DFT results

crystal & symmetry & case & method & remark & result & measured \\
\hline
Y2O3 & R-3c & on the lattice of In2O3 & PET-MAD-S 1.6 (machine-learned potential) & without LO-TO splitting & maximum zone-center phonon frequency (no LO-TO splitting) 698 cm⁻¹ & unstrained Y2O3 (Ia-3): highest zone-centre phonon 592 cm⁻¹ (powder, Raman) \\
Cs2MnS2 & Ibam & - & r2SCAN & - & volume 33 Å³/atom & volume 33.54 Å³/atom (diffraction) \\
K3Cl2I & P-6m2 & - & PBE & - & calculated energy gap 3.4 eV & - \\
MgZn3O4 & P3m1 & at 12 GPa & PBEsol & - & lattice parameter along the a axis 3.180 Å; c lattice constant 20.13 Å; mass per unit volume 5.358 g cm⁻³; ⟨d_NN⟩ 1.925 Å; d_min(Mg–first shell) 1.910 Å; maximum first-shell bond length around magnesium 1.931 Å & - \\
Th2N2BrCl & P2_1/m & +1.5% biaxial strain in the (001) plane & r2SCAN & - & average electron effective mass 0.75 mₑ & - \\
BaLi2S2 & P-3m1 & - & PBE & - & E_form -1.6 eV atom⁻¹ & - \\
Sn3N4 & I-43d & - & PBEsol & doubtful & harmonic mean of the directional hole effective masses 0.881 mₑ & - \\
TaTe4 & P4/mcc & - & PBEsol & - & volume 29 Å³/atom & TaTe4 (P4cc): volume 28.89 Å³/atom (diffraction) \\
Ru3Pd2Ge2Si3 & Cmmm & at 1.5 GPa & r2SCAN+D3(BJ) & - & calculated energy gap 0.0 eV & - \\
h-BN & - & -0.75% uniaxial strain along [0001] & HSE06@PBE & - & calculated energy gap 4.7 eV & unstrained BN (hexagonal layered, P63/mmc): band gap 6.08 eV (two-photon excitation spectroscopy) \\
WCrO4 & Immm & +4.5% shear strain between [001] and [010] & LDA & - & density of states within about 0.4 eV of the Fermi energy 0.215 states/eV per atom; maximum local spin moment 2.510 Bohr magnetons & - \\
VMoN2 & P-3m1 & - & PBE & - & E_form -0.8 eV atom⁻¹ & - \\
Ag5In3Bi4 & Pmm2 & - & PBE & doubtful: it relaxed to a cell whose proportions differ from the given one's by over 8% & volume 25 Å³/atom & - \\
NaCaLaBr6 & P312 & - & AM05 & - & calculated lowest direct bandgap 3.701 eV & - \\
ZrGe2Si3N8 & C2 & - & r2SCAN & - & mass per unit volume 4.671 g cm⁻³; ⟨d_NN⟩ 1.767 Å; lattice parameter along the a axis 9.544 Å; lattice constant b 6.686 Å; c lattice constant 6.542 Å; conventional unit-cell parameter β 132.5 degrees & - \\
CoNi3Pt8 & Pm-3m & - & PBE & - & volume 16 Å³/atom & - \\
cubic AlSb & - & - & r2SCAN+SOC & - & average electron effective mass 0.31 mₑ & electron mass 0.3 m_e (approximate) \\
Fe3PtPdNi & Pmm2 & - & PBE & - & E_form -0.1 eV atom⁻¹ & - \\
alpha-quartz GeO2 & - & - & PBE & - & volume 14 Å³/atom & volume 13.54 Å³/atom (298 K, diffraction) \\
CdZnS2 & Cm & - & LDA & - & harmonic mean of the directional hole effective masses 0.329 mₑ & - \\
Ge3Si3N8 & Imm2 & +3% biaxial strain in the (001) plane, other dimensions held & PBEsol & - & energy relative to the unstrained structure 28.78 meV per atom; average in-plane stress (σ_xx + σ_yy)/2 (tensile > 0) 15.95 GPa & - \\
tetragonal PbTiO3 & - & - & PBE+U & - & Hill shear modulus 37.85 GPa; E_Hill 93.85 GPa; elastic modulus C11 178.4 GPa; elastic modulus C12 81.43 GPa; elastic modulus C13 46.69 GPa & Young's modulus 81 GPa (298 K), C11 235 GPa (single crystal, Brillouin scattering), C12 97 GPa (perovskite, 300 K, Brillouin scattering), C13 99 GPa (single crystal, Brillouin scattering) \\
2H-WS2 & P6_3/mmc & at 1 GPa & GFN1-xTB (tight binding) & - & volume 17 Å³/atom & WS2 (P63/mmc) at ambient pressure: volume 17.68 Å³/atom (diffraction) \\
moschelite (HgI) & I4/mmm & - & r2SCAN+D3(BJ) & - & calculated energy gap 1.8 eV & band gap 2.37 eV (at 300 K, by optical absorption, on a single crystal) \\